Computed values

We ran r²SCAN+U on NiBaKF7 (Cc) (without spin polarization) and found that its energy of formation is -2.71 eV/atom.

When Cu2O grown at 880 °C (anion share 0.5) with Na at a doping level of 10^18 cm⁻³ is calculated with VASP (PBEsol with hybrid band edges), the acceptor level is 0.145 eV and the log10 of the compensating charge per cm³ is 19.06.

When cubic BiAuCa is calculated with r2SCAN, the volume is 27.4 Å³/atom. Measurements on it find a volume of 26.80 Å³/atom (diffraction).

We ran vdW-DF-cx on BaCCl (C2/m) and found that its volume is 26.7 Å³/atom.

When MgIn2Se4 (magnesium indium selenide) (P2_1/m) is calculated with HSE06+D3, the computed band gap is 1.91 eV.

We ran r2SCAN on FeSi-type ZrSb and found that its density is 7.75 g/cm³, its energy above competing phases is 9 meV/atom, its cohesive energy is 4.92 eV/atom and its states at Fermi level is 0.44 per eV per atom.

When Co2AcP2 (I4/mmm) is calculated with r2SCAN, the energy of formation is -0.95 eV/atom.

When Pt-covered Os(0001) strained by −2% at a temperature of 100 °C and a pressure of 1000 Pa is calculated with RPBE, the lowest exchange energy with the second layer is 1.21 eV, the barrier of O + H is 0.77 eV and the barrier of OH + H is 0.32 eV.

We ran r2SCAN on Bi2GaIr2 (P-3m1) and found that its energy of formation is -0.06 eV/atom.

When NiTbSi2(100) surface (Cmcm) (without spin polarization) is calculated with r2SCAN, the surface energy is 1.68 J/m2.

When GaP with 24% GaAs, doped with 10^17.25 cm⁻³ Be, grown at 800 °C with anion share 0.4 and 10^−1 bar of hydrogen, annealed at 550 °C is calculated with HSE (33% exact exchange) with charged-cell correction, the acceptor level is 0.0347 eV.

When OV (q = 0) in zinc-blende SiC with Ge in three cap positions and strain components (+0.3%, +0.3%, −2%) is calculated with VASP (PBE, k-mesh), the zero-phonon line is 0.9804 eV.

We ran PBEsol on ScNi3Ru3P4 (Pm) and found that its density is 7.74 g/cm³ and its states at Fermi level is 0.59 per eV per atom.

When AlGaPS (R3m) is calculated with r²SCAN+rVV10, the volume is 20.9 Å³/atom.

When cubic double perovskite BYNO is calculated with r2SCAN, the volume is 15.1 Å³/atom. In experiments on it, the volume is 14.99 Å³/atom (diffraction).

We ran r²SCAN+rVV10 on Ca2Sr4Se3Cl6 (P31m) and found that its density is 3.44 g/cm³, its energy above competing phases is 60 meV/atom and its cohesive energy is 4.52 eV/atom.

We ran r²SCAN+rVV10 on the (001) surface of Yb2HfZrSb2 (P-4m2) and found that its work function is 2.60 eV.

We ran r2SCAN on Ag2Au3S5 (C2/m) and found that its energy of formation is -0.12 eV/atom.

We ran r2SCAN on orthorhombic CaGe2O5 and found that its energy of formation is -2.29 eV/atom.

When BiNbTa2 (Pmm2) (without spin polarization) is calculated with r²SCAN+rVV10, the energy of formation is 0.01 eV/atom.

We ran r²SCAN+rVV10 on PbThSe3 (Pnma) and found that its net moment is 0.00 μB/atom.

We ran VASP (PBEsol with hybrid band edges) on MoTe2 grown at 800 °C (anion share 0) with Sb at a doping level of 10^20.1 cm⁻³ and found that its log10 of the holes per cm³ is 18.62 and its supersaturation is 0.149 eV.

When Ca3Tl2O6 (C2/m) is calculated with r2SCAN, the density is 6.31 g/cm³, the energy above competing phases is 48 meV/atom and the cohesive energy is 4.58 eV/atom.

When Pd3YSe4(110) surface (Pm-3n) (different surface termination) is calculated with r²SCAN+rVV10, the surface energy is 0.83 J/m2.